Computed values

At the r2SCAN level, Sr2PtCuIn4 [Amm2] shows an E_form of -0.59 eV per atom.
According to r2SCAN, BaSrAg2H6 [C2/c, #15] has an E_form of -0.33 eV per atom.
At the r2SCAN level, LiHg3 [P63/mmc, #194] shows an E_form of -0.20 eV per atom. In experiments on it, the formation enthalpy is -113 kJ/mol, or -0.2928 eV/atom.
At the r²SCAN+rVV10 level, As2O3 [P42/n, #86] shows an E_form of -1.26 eV per atom. As measured, As2O3 (phase not stated) has a formation enthalpy of -657 kJ/mol (298 K).
According to r2SCAN, FeSn4 [P4/mmm, #123] has an E_form of 0.14 eV per atom.
At the r2SCAN level, Y3Pt2Si3 [Cmcm, #63] shows an E_form of -1.19 eV per atom.
According to r2SCAN, Sc2TaN3 [Pnma] has an E_form of -1.89 eV per atom.
According to r²SCAN+rVV10, CsTl3Br4 [Cmmm, #65] has an E_form of -1.18 eV per atom.
At the r2SCAN level, Co3Ir5 [C2/c] shows an E_form of 0.04 eV per atom.
According to r2SCAN, Y3CuGa2 [Pnma] has an E_form of -0.56 eV per atom.
At the r2SCAN level, NbNiPt6 [Fmmm] shows an E_form of -0.37 eV per atom.
At the r²SCAN+U level, Rb2KUO4 [C2/m] shows an E_form of -2.56 eV per atom.
According to r²SCAN+rVV10, RbAuSe2 [P4/mbm, #127] has an E_form of -0.69 eV per atom.
At the r2SCAN level, CdPuF6 [Fm-3m, #225] shows an E_form of -3.27 eV per atom.
According to r2SCAN, LaRh3Bi [Imma, #74] has an E_form of -0.43 eV per atom.
At the r2SCAN level, Sr2MgZn2 [Immm] shows an E_form of -0.17 eV per atom.
According to r²SCAN+rVV10, K2CaMgAs2 [P-4m2, #115] has an E_form of -0.93 eV per atom.
According to r2SCAN, LaMg4Co [Pmma, #51] has an E_form of -0.01 eV per atom.
At the r2SCAN level, Ir2In2Ga [Ibam, #72] shows an E_form of -0.28 eV per atom.
According to r2SCAN, MgZn2TeO6 [C2/c, #15] has an E_form of -1.68 eV per atom.
According to r²SCAN+rVV10, OsI2F6 [P-1, #2] has an E_form of -1.57 eV per atom.
At the r²SCAN+rVV10 level, Na2InNpCl6 [R3, #146] shows an E_form of -2.00 eV per atom.
At the r2SCAN level, Hf3TaN [Pm-3m, #221] shows an E_form of -0.76 eV per atom.
According to r2SCAN, cubic NaTaO3 has an E_form of -2.88 eV per atom. Experimentally, NaTaO3 (orthorhombic perovskite, Pnma) has a formation enthalpy of -1378 kJ/mol (powder, 298 K, oxide melt solution calorimetry with thermochemical cycle).